DFT results

| Formula | Symmetry | Case | Theory | Remark | Formation energy [eV/atom] | experiment |
|---|---|---|---|---|---|---|
| TaRuCo2 | P4/mmm | - | DFT-LDA | doubtful: it includes the strain energy of another functional's geometry | -0.24 | - |
| Li<sub>2</sub>ScAlO<sub>4</sub> | P-3m1 | - | DFT (PBE) | - | -2.62 | - |
| Ti<sub>2</sub>MoGeSi<sub>5</sub> | Cm | - | DFT (PBE) | - | -0.35 | - |
| VHI | P63/mmc | - | DFT (PBE) | - | 0.11 | - |
| LiAgCl<sub>2</sub> | P4/mmm | - | PET-OMat-S (machine-learned potential) | - | -1.24 | - |
| WMoS<sub>4</sub> | P-6m2 | - | DFT-LDA | doubtful: it includes the strain energy of another functional's geometry | -1.05 | - |
| Pb<sub>2</sub>LaPS<sub>6</sub> | C2/m | - | rSCAN | doubtful: it includes the strain energy of another functional's geometry | -0.71 | - |
| Cd<sub>2</sub>Zn<sub>2</sub>STe<sub>3</sub> | Pm | - | DFT (PBE) | doubtful: it includes the strain energy of another functional's geometry | -0.38 | - |
| Sn2Ge5Si | P3m1 | - | DFT (PBEsol) | - | 0.08 | - |
| Sr<sub>2</sub>SmFeO<sub>5</sub> | Cmc2<sub>1</sub> | - | PBE+U | - | -2.94 | - |
| ScBi2AlO6 | R3 | - | AM05 | doubtful: it includes the strain energy of another functional's geometry | -2.25 | - |
| CaB6 | Pm-3m | - | DFT (PBEsol) | - | -0.39 | formation enthalpy = -28.6 kcal/mol, or -0.177 eV/atom (298 K) |
| 4H-ZnS | - | - | PBE+D3(BJ) | doubtful: it includes the strain energy of another functional's geometry | -0.87 | ZnS (phase not stated): formation enthalpy = -202.9 kJ/mol (298 K) |
| MgAu<sub>2</sub>SiS<sub>4</sub> | Pmn2<sub>1</sub> | - | DFT (PBE) | - | -0.55 | - |
| SnPt<sub>2</sub>Se<sub>6</sub> | P-3m1 | - | optB88-vdW | doubtful: it includes the strain energy of another functional's geometry | -0.30 | - |
| Nb<sub>3</sub>Mo<sub>3</sub>CoAg | R3 | - | MACE-MPA-0 (machine-learned potential) | - | 0.14 | - |
| Fe<sub>9</sub>PtNi<sub>2</sub> | P4/mmm | - | DFT (PBE) | doubtful: it includes the strain energy of another functional's geometry | -0.01 | - |
| Sr<sub>4</sub>ScNbS<sub>8</sub> | C2/m | - | DFT (PBE) | - | -1.70 | - |
| Ti<sub>2</sub>Ru<sub>4</sub>AgAl<sub>3</sub> | P4mm | - | DFT (PBEsol) | - | -0.60 | - |
| BaSrF<sub>4</sub> | R-3m | - | r2SCAN meta-GGA | doubtful: it includes the strain energy of another functional's geometry | -4.16 | - |
| LuOBiS<sub>2</sub> | P4/nmm | - | PBE+D3(BJ) | - | -1.77 | - |
| PdNiTe<sub>2</sub>Se<sub>2</sub> | P2/m | - | r2SCAN meta-GGA | doubtful: it includes the strain energy of another functional's geometry | -0.27 | - |
| In8P3As5 | Pm | Pm order with 50% unlike pairs | r2SCAN meta-GGA | - | -0.38 | - |
| HfWCN | P3m1 | - | rSCAN | doubtful: it includes the strain energy of another functional's geometry | -0.74 | - |
| MgZn<sub>2</sub>Se<sub>3</sub> | P3m1 | - | DFT (PBEsol) | doubtful: it includes the strain energy of another functional's geometry | -0.83 | - |
| AuAgSn<sub>8</sub> | C222 | - | PET-OMat-S (machine-learned potential) | - | -0.03 | - |
| C15 ZrCo<sub>2</sub> | Fd-3m | - | SCAN | doubtful: it includes the strain energy of another functional's geometry | -0.22 | formation enthalpy = -107 kJ/mol (298 K, direct synthesis calorimetry) |
| MgInSe2I | P2/m | - | PET-OMat-S+D3(BJ) (machine-learned potential) | - | -0.69 | - |
| InGa<sub>2</sub>Al<sub>3</sub>Sb<sub>6</sub> | Cm | - | DFT (PBEsol) | - | -0.10 | - |
| TiZr<sub>2</sub>SiO<sub>8</sub> | Cmm2 | - | DFT (PBE) | - | -3.03 | - |
| TiZr<sub>2</sub>O<sub>6</sub> | Immm | - | MACE-MPA-0 (machine-learned potential) | - | -3.25 | - |
| ScPb2TaO6 | Pmm2 | - | DFT (PBE) | - | -2.36 | - |